Computed values

ZrS (P6₃/mmc) | revPBE | near-Fermi-level density of states (DOS, window half-width ≈ 0.2 eV) 0.423 states/eV per atom
Bi₂YAlO₆ (P4/mmm) | HSEsol | calculated Eg (direct) 0.689 eV
In₂AlP₂As (P3m1), on the lattice of In2GaP2As | MACE-MPA-0 (machine-learned potential) | isotropic shear modulus μ (Hill approximation) 29.11 GPa | Young's modulus (Voigt–Reuss–Hill average) 76.36 GPa | single-crystal elastic constant C11 115.6 GPa | single-crystal elastic constant C12 49.18 GPa | single-crystal elastic constant C13 38.50 GPa | single-crystal elastic constant C33 124.0 GPa
B3 AlAs, -1% biaxial strain in the (001) plane | DFT (PBE) (remark: without LO-TO splitting) | ω_max(Γ) 351 cm-1 [experiment: unstrained AlAs (zinc blende, F-43m): highest zone-centre phonon = 363 cm⁻¹ (Raman)]